* Os2As3Se (C2/m): HSE06 hybrid DFT calculated VBM–CBM gap 0.8 eV
* rhombohedral NaTlIn2Se4 (R-3m, No. 166): HSE06 hybrid DFT calculated VBM–CBM gap 1.1 eV
* rhombohedral YZnPO (R-3m, No. 166): r2SCAN meta-GGA calculated VBM–CBM gap 1.6 eV
* smirnite (Bi2O2(TeO3)): an optimally tuned hybrid with spin-orbit coupling calculated VBM–CBM gap 3.4 eV; vs measured: band gap 3.21 eV
* monoclinic Fe2O3 (iron(III) oxide) (C2/m, No. 12): r2SCAN+U+rVV10 calculated VBM–CBM gap 2.2 eV; vs measured: Fe2O3 (hematite (corundum type), R-3c): band gap 2.0 eV (literature experiment)
* triclinic Ba8Pd8O23 (P-1, No. 2): HSE06 hybrid DFT calculated VBM–CBM gap 2.1 eV
* BPO4NH3 (P3): HSE06 hybrid DFT calculated VBM–CBM gap 8.0 eV
* cubic Ba6RuPo2 (Fm-3m, No. 225): HSE06 hybrid DFT calculated VBM–CBM gap 0.0 eV
* Ba3Ru2O9 (Cmcm): HSE06 hybrid DFT calculated VBM–CBM gap 0.9 eV
* tetragonal Cd11Si4O18F2 (P4mm, No. 99): an optimally tuned hybrid with spin-orbit coupling calculated VBM–CBM gap 3.7 eV
* trigonal Au2GaAlO4 (P-3m1, No. 164): HSE06 hybrid DFT calculated VBM–CBM gap 1.4 eV
* tetragonal Be3TeSe2 (I-4m2, No. 119): DD-r2SCANH with spin-orbit coupling calculated VBM–CBM gap 3.1 eV
* cubic ZnAl6As4Se4 (F-43m, No. 216): r2SCAN+rVV10 calculated VBM–CBM gap 1.8 eV
* cubic Ni (nickel) (P4132, No. 213): r2SCAN meta-GGA calculated VBM–CBM gap 0.0 eV; vs measured: Ni (Fm-3m): band gap 0 eV (a metal, no gap)
* trigonal Mg2SI2 (P-3m1, No. 164): HSE06 hybrid DFT calculated VBM–CBM gap 3.3 eV
* Ni2MnSi (Fm-3m): r2SCAN meta-GGA calculated VBM–CBM gap 0.0 eV
* monoclinic Cd3Zn7Al4Se15 (Cm, No. 8): DD-r2SCANH with spin-orbit coupling calculated VBM–CBM gap 3.0 eV
* tetragonal Be2Si2C3 (I-4m2, No. 119): HSE06 hybrid DFT calculated VBM–CBM gap 1.0 eV
* monoclinic SiBAsO6 (P21, No. 4): HSE06 hybrid DFT calculated VBM–CBM gap 6.8 eV
* Ag2ZrO4 (I41/a): r2SCAN meta-GGA calculated VBM–CBM gap 0.3 eV
* monoclinic LiGeSi3As4 (P2/m, No. 10): HSE06 hybrid DFT calculated VBM–CBM gap 1.3 eV
* Ge4Te3Se4 (P-3): r2SCAN+rVV10 calculated VBM–CBM gap 0.5 eV
* tetragonal ordered Hg0.5Zn0.5Te (I-42d, No. 122): r2SCAN+rVV10 calculated VBM–CBM gap 0.6 eV
* tetragonal GeMo2O6 (P42/mnm, No. 136): HSE06 hybrid DFT calculated VBM–CBM gap 1.0 eV